Calculated properties

rock-salt GaTe [Fm-3m] | r2SCAN | volume 25 Å³ per atom; vs measured: GaTe (C2/m): volume = 29.94 Å³/atom (diffraction)
CdPbSeTe [P3m1, No. 156], under 1.5 GPa pressure | PET-OMat-S+D3(BJ) (machine-learned potential) | volume 32 Å³ per atom
Ga2AlPSb2 [Imm2, No. 44] | PBEsol | volume 26 Å³ per atom
Ba2AlGa3O8 [P1, No. 1] | MACE-MPA-0 (machine-learned potential) | volume 16 Å³ per atom
Al6WO12 [R-3, No. 148], under 6 GPa pressure | MACE-MPA-0 (machine-learned potential) | volume 9 Å³ per atom
PtSi2 [Fm-3m, No. 225] | PET-OMat-S (machine-learned potential) | volume 17 Å³ per atom
PbGe2 [Imm2, No. 44] | optB88-vdW | volume 30 Å³ per atom
LiYSe2 [R-3m, No. 166] | LDA | volume 22 Å³ per atom
La3NbO7 [Cmcm, No. 63] | r2SCAN | volume 15 Å³ per atom; vs measured: volume = 15.01 Å³/atom (diffraction)
AlB2As3 [I-4m2, No. 119], under 5 GPa pressure | PET-OMat-S (machine-learned potential) | volume 16 Å³ per atom
Sr2Y [R-3m, No. 166] | r2SCAN+SOC | volume 46 Å³ per atom
Pb3MgZnTe5 [R3m, No. 160] | HSE06 | volume 31 Å³ per atom
bismuth oxytelluride [I4/mmm, No. 139], biaxial ε∥ = -0.8%, (001) plane | MACE-MPA-0 (machine-learned potential) | volume 20 Å³ per atom
3R-MoSSe [R3m, No. 160], biaxial ε∥ = +0.75%, (0001) plane | rev-vdW-DF2 | volume 19 Å³ per atom
Nb3VC2Si2 [Pm, No. 6] | SevenNet-l3i5 (machine-learned potential) | volume 14 Å³ per atom
BaCa2P2 [P-3m1, No. 164], uniaxial [11-20] strain of -1.5% | r2SCANh | volume 31 Å³ per atom